NbW in Fd-3m, (111) slab, film 7.4 angstroms in thickness; DFT (PBEsol); work function 3.5 eV
InVO4 in I41/a; MACE-MPA-0 (machine-learned potential); bulk modulus 129 GPa; vs measured: InVO4 (Cmcm): bulk modulus 69 GPa (powder, synchrotron X-ray diffraction in a diamond-anvil cell)
Y2Pt6Si in R-3m, (0001) surface, 11.5 Å film; AM05; computed band gap 0.0 eV
H4FeNBr3 in P6_3, sulfur substituting for nitrogen (S_N), substitution level 1/4; SOGGA; net spin moment of the cell 15 μB; largest spin moment on one atom 3.440 μB
Sc3Pt2Au in P4/mmm, Cu substituting for Pt, 1 in 8; OFR2; density of states within about 0.4 eV of the Fermi level 0.632 states/eV per atom
scheelite-type yttrium orthovanadate, phosphorus substituting for oxygen (P_O), substitution level 1/16; r²SCAN+rVV10; net spin moment of the cell 1 μB; largest spin moment on one atom 0.367 μB
Ba3Ga2Si2 in C2/m; HSE06 hybrid DFT; density of states within about 0.4 eV of the Fermi level 0.316 states/eV per atom
CaWF6 in Fm-3m; PET-MAD-S 1.6 (machine-learned potential); lowest optical phonon at the zone centre (negative if imaginary) 83.72 cm⁻¹
LaScGeO5 in C2/c; r²SCAN+rVV10; formation energy -3.2 eV per atom
HfMnCu4Ga2 in P4/mmm; r2SCAN meta-GGA; lattice constant a 4.248 Å; lattice constant c 6.121 Å; density 9.425 g/cm³; mean distance to the nearest neighbour 2.593 Å; mean distance from Hf to its 14 nearest neighbours 2.823 Å
Al2PAs in P-6m2; PET-OMAD-S (machine-learned potential) (remark: without LO-TO splitting); highest zone-center phonon 382 cm⁻¹
Sc4Si3GeO14 in P1; SevenNet-0 (machine-learned potential); volume 12 Å³ per atom